First-principles data

Q: What does rVV10 give for In2Al2Te3S3 (space group Cm, #8)?
A: The average volume per atom is 28.7 Å³ per atom.

Q: What does PET-OMAD-S (machine-learned potential) give for magnesium carbodiimide (space group R-3m, #166)?
A: The average volume per atom is 10.8 Å³ per atom.

Q: What does optPBE-vdW give for zinc mercury oxide (ZnHgO2) (space group C2/c, #15) (-3% equibiaxial strain in (001))?
A: The average volume per atom is 13.8 Å³ per atom.

Q: What does DFT (r2SCAN) give for Zn4SSe3 (space group R3m, #160)?
A: The average volume per atom is 21.9 Å³ per atom.

Q: What does rev-vdW-DF2 give for AlAsSiS (space group P3m1)?
A: The average volume per atom is 22.6 Å³ per atom.

Task: estimate the AM05 result for zinc copper silicide (ZnCu6Si) (space group P-6m2, #187).
Answer: average volume per atom 11.6 Å³ per atom

In the lab, Al4SiC4 (P63mc) shows a volume of 11.20 Å³/atom (298 K, diffraction).
Q: What does MS2 give for Al4SiC4 (space group P63mc, #186)?
A: The average volume per atom is 11.2 Å³ per atom.

Q: What does PET-OMAD-S (machine-learned potential) give for Hf2RhCu intermetallic (space group P4/mmm, #123)?
A: The average volume per atom is 16.7 Å³ per atom.

Task: estimate the DFT (PBEsol) result for palladium indium antimonide (PdInSb) (space group P3m1, #156).
Answer: average volume per atom 21.5 Å³ per atom

Task: estimate the DFT (r2SCAN) result for BeCd3TeS3 (space group R3m, #160) (remark: doubtful: two programs disagree under PBEsol).
Answer: average volume per atom 24.3 Å³ per atom

Q: What does AM05 give for K2TlPO4 (space group I-42m, #121)?
A: The average volume per atom is 18.1 Å³ per atom.

Task: estimate the PBEsol+D3(BJ) result for cesium lithium chloride (CsLi2Cl3) (space group Immm, #71).
Answer: average volume per atom 22.5 Å³ per atom

Q: What does MACE-MPA-0 (machine-learned potential) give for Zr6C2B (space group P-31m)?
A: The average volume per atom is 17.7 Å³ per atom.

Task: estimate the PET-OMat-S (machine-learned potential) result for AuSn2Bi intermetallic (space group C2/m, #12).
Answer: average volume per atom 27.6 Å³ per atom

Q: What does PBE0 give for Mg2Zn3SSe4 (space group R3m, #160) (+1.6% equibiaxial strain in (10-10))?
A: The average volume per atom is 24.1 Å³ per atom.

Task: estimate the HISS result for Ba2Ca2Au4As3P (space group Cm, #8) (under 2 GPa pressure).
Answer: average volume per atom 23.5 Å³ per atom